Computed values

[r²SCAN] Zr₂ZnN (R-3m, #166), Sn substitutional on Zr, 1/14 substitution: unit-cell edge length a = 3.262 Å, c = 21.16 Å, average distance from the dopant site to its 3 nearest neighbors = 2.654 Å, volume change per atom = 1.084 %
[PBEsol] FeCoSi, (010)-oriented film, thickness ≈ 7 Å: unit-cell edge length a = 4.801 Å, lattice parameter b = 7.040 Å, mean nearest-neighbour (NN) spacing = 2.314 Å, out-of-plane distance between the outermost atoms = 5.967 Å
[PBEsol] rock-salt ScSe (Fm-3m, #225), Ti substitutional on Sc, 1/16 substitution: unit-cell edge length a = 5.383 Å, average distance from the dopant site to its 6 nearest neighbors = 2.667 Å, volume change per atom = -0.697 %
[r²SCAN] Ta₁₀Ga₆N (P-31m, #162), Ge substitutional on Ga, 1/12 substitution: unit-cell edge length a = 7.672 Å, c = 5.238 Å, average distance from the dopant site to its 12 nearest neighbors = 2.845 Å, volume change per atom = -0.042 %
[r²SCAN] VCo₃Se₄ (P-43m, #215), As substitutional on Se, 25% As substitution: unit-cell edge length a = 5.284 Å, average distance from the dopant site to its 4 nearest neighbors = 2.328 Å, volume change per atom = -0.854 %
[HSE06] CsNa₂YBr₆ (R3, #146): unit-cell edge length a = 7.662 Å, c = 21.14 Å
[r²SCAN] Ca2RhAu3Ga4 (P-4m2): unit-cell edge length a = 4.184 Å, c = 11.07 Å
[r²SCAN] Zr₃Sb₄ (I4/mmm, #139), Sc substitutional on Zr (14-fold site), 1/15 substitution: unit-cell edge length a = 3.860 Å, c = 22.58 Å, average distance from the dopant site to its 14 nearest neighbors = 3.407 Å, volume change per atom = 0.814 %
[r²SCAN] WC-type RuB: unit-cell edge length a = 2.858 Å, c = 2.844 Å [measured: a = 2.851, c = 2.855 Å (experimental value quoted from the source's ref. 10)]
[r²SCAN] Hf₄Ta₂Al₃C₃ (C2/c, #15): unit-cell edge length a = 9.608 Å, lattice parameter b = 5.548 Å, c = 14.44 Å
[HSE06] Ta2RuNiSn2 (I-42d): unit-cell edge length a = 6.058 Å, c = 12.08 Å, crystal density = 11.37 g/cm3, mean nearest-neighbour (NN) spacing = 2.592 Å, avg. distance from Ni to its 8 NNs = 2.606 Å
[HSE06] Li₂HfCl₆, S substitutional on Cl in a sheet, 1/24 substitution: unit-cell edge length a = 6.372 Å, out-of-plane distance between the outermost atoms = 3.035 Å, average distance from the dopant site to its 3 nearest neighbors = 2.724 Å, per-atom area change ΔA/A_0 = 0.159 %
[r²SCAN] Y₃Sc₄AlN₈ (P2, #3): unit-cell edge length a = 5.671 Å, lattice parameter b = 6.522 Å, c = 5.680 Å
[r²SCAN] AgCu₂ (P-3m1, #164): unit-cell edge length a = 2.712 Å, c = 6.414 Å, crystal density = 9.552 g/cm3, mean nearest-neighbour (NN) spacing = 2.566 Å, minimum nearest-neighbour distance = 2.493 Å
[PBEsol] MnN (Fm-3m, #225), Cl substitutional on N, 1/16 substitution (remark: not the ground state): unit-cell edge length a = 4.102 Å, average distance from the dopant site to its 6 nearest neighbors = 2.273 Å, volume change per atom = 4.728 %
[r²SCAN] WAlO₄ (C2/m, #12), Ta substitutional on Al, 1/6 substitution: unit-cell edge length a = 9.215 Å, lattice parameter b = 5.718 Å, c = 4.630 Å, average distance from the dopant site to its 6 nearest neighbors = 1.966 Å, volume change per atom = 2.654 %
[r²SCAN] Pb₂ZrNbO₆ (R3m, #160), Ga substitutional on Pb (site 1 of 2), 1/8 substitution: unit-cell edge length a = 5.807 Å, c = 14.39 Å, average distance from the dopant site to its 3 nearest neighbors = 2.460 Å, volume change per atom = -0.523 %
[r2SCAN+D3(BJ)] Cd₂SnBr₆ (C2/m, #12), In substitutional on Cd, 1/8 substitution: unit-cell edge length a = 17.27 Å, lattice parameter b = 4.096 Å, c = 8.023 Å, average distance from the dopant site to its 6 nearest neighbors = 2.919 Å, volume change per atom = 0.828 %
[r²SCAN] BaCaTi2O6 (P4mm): unit-cell edge length a = 3.924 Å, c = 7.915 Å, crystal density = 5.030 g/cm3, mean nearest-neighbour (NN) spacing = 2.073 Å, avg. distance from Ca to its 12 NNs = 2.734 Å
[r²SCAN] LaPtCu₄ (P-6m2, #187), Ni substitutional on Pt, 1/6 substitution: unit-cell edge length a = 5.164 Å, c = 4.162 Å, average distance from the dopant site to its 6 nearest neighbors = 2.513 Å, volume change per atom = -1.094 %
[r²SCAN] CsRbSn₂O₃ (R-3m, #166), P substitutional on O, 1/12 substitution: unit-cell edge length a = 6.285 Å, c = 16.26 Å, average distance from the dopant site to its 2 nearest neighbors = 2.480 Å, volume change per atom = 6.229 %
[PBEsol] Pd₇Cu (Fm-3m, #225), Fe substitutional on Cu, 1/4 substitution: unit-cell edge length a = 7.695 Å, average distance from the dopant site to its 12 nearest neighbors = 2.712 Å, volume change per atom = 0.182 %
[PBEsol] Ti₂Zn₅Si (Pbam, #55): unit-cell edge length a = 5.464 Å, lattice parameter b = 10.93 Å, c = 3.757 Å, crystal density = 6.674 g/cm3, mean nearest-neighbour (NN) spacing = 2.611 Å, minimum nearest-neighbour distance = 2.568 Å
[PBEsol] Pt₂B (P6₃/mmc, #194): unit-cell edge length a = 2.902 Å, c = 10.33 Å